Computed values

Crystal; Space group; System; expt.; Theory; Volume per atom [Å^3/atom]
orthorhombic magnesium zinc sulfide MgZn2S3; Cmc21, No. 36; -; -; DFT (r2SCAN); 20.6
monoclinic zirconium vanadium phosphide ZrV15P64; C2, No. 5; -; -; DFT (r2SCAN); 16.7
monoclinic copper aluminum tungsten oxide CuAl8W7O32; C2, No. 5; -; -; r²SCAN+U; 10.0
hexagonal CoRu7 intermetallic; P-6m2, No. 187; -; -; DFT (r2SCAN); 13.2
monoclinic C16 Hf7 N32 Sn1; C2, No. 5; -; -; r²SCANh; 16.0
orthorhombic niobium gallium carbide Nb3GaC; Cmcm, No. 63; -; -; DFT (r2SCAN); 14.9
cubic LiPd2Al intermetallic; Fm-3m, No. 225; -; -; DFT (r2SCAN); 13.4
ilmenite CdTiO3; R-3, No. 148; -; volume = 11.85 Å³/atom (diffraction); DFT (r2SCAN); 11.8
tetragonal praseodymium gold silicide PrAu2Si2; I4/mmm, No. 139; -; volume = 18.87 Å³/atom (diffraction); DFT (r2SCAN); 19.2
tetragonal Cu3 Ge1 S4; I-42m, No. 121; -; Cu3 Ge1 S4 (C2/c): volume = 28.57 Å³/atom (296 K, diffraction); DFT (r2SCAN); 18.0
monoclinic lanthanum manganese gold antimonide La18Mn8AuSb36; C2, No. 5; -; -; DFT (r2SCAN); 29.5
Ti4GaN2; P63/mmc; -; -; DFT (r2SCAN); 12.7
Ta24B6OTe47; Pm; no spin; -; r²SCAN+rVV10; 26.2
orthorhombic Ba2 O7 Sb2; Imma, No. 74; -; -; hybrid DFT (HSE06); 14.7
tetragonal potassium copper sulfide KCu4S3; P4/mmm, No. 123; -; -; DFT (r2SCAN); 17.3
orthorhombic calcium tin oxide Ca2SnO4; Pbca, No. 61; -; Ca2SnO4 (Pbam): volume = 13.02 Å³/atom (diffraction); hybrid DFT (HSE06); 13.5
orthorhombic niobium platinum telluride NbPtTe5; Cmcm, No. 63; -; -; r²SCAN+rVV10; 28.1
tetragonal ZrRh2Au intermetallic; P4/mmm, No. 123; -; -; DFT (r2SCAN); 16.0
CoMn2O3; P-3m1; -; -; r²SCAN+U; 10.5
orthorhombic palladium lead arsenide Pd4PbAs3; Imm2, No. 44; -; -; DFT (r2SCAN); 18.4
cubic lutetium cadmium oxide Lu2CdO4; Fd-3m, No. 227; -; -; DFT (r2SCAN); 14.7
Ba24Cr7O44(SO4); Cm; -; -; DFT (r2SCAN); 20.1
β-Ge3N4; -; -; -; hybrid DFT (HSE06); 12.3
monoclinic Ge1 S3 Sc6; P21/m, No. 11; -; -; DFT (r2SCAN); 19.8
hexagonal C3 Co1 N3 Sr3; P63/m, No. 176; -; -; DFT (r2SCAN); 17.6
T2-MgAl2C2; -; -; volume = 11.49 Å³/atom (298 K, diffraction); r²SCANh; 11.3
trigonal C1 K1 O3 Tl1; P-3m1, No. 164; -; -; r²SCAN+rVV10; 16.0
cubic Mn3Pd9In3Al intermetallic; Pm-3m, No. 221; -; -; DFT (r2SCAN); 15.7
orthorhombic ZnGeN2; -; -; volume = 11.40 Å³/atom (diffraction); r²SCAN+rVV10; 11.3
cubic titanium gallium nitride Ti3GaN; Pm-3m, No. 221; -; -; DFT (r2SCAN); 13.7
monoclinic Al2 Mg1 N4 Si1; Pc, No. 7; -; -; DFT (r2SCAN); 10.5
ZnBeSe2; I-42d; -; -; DFT (r2SCAN); 19.8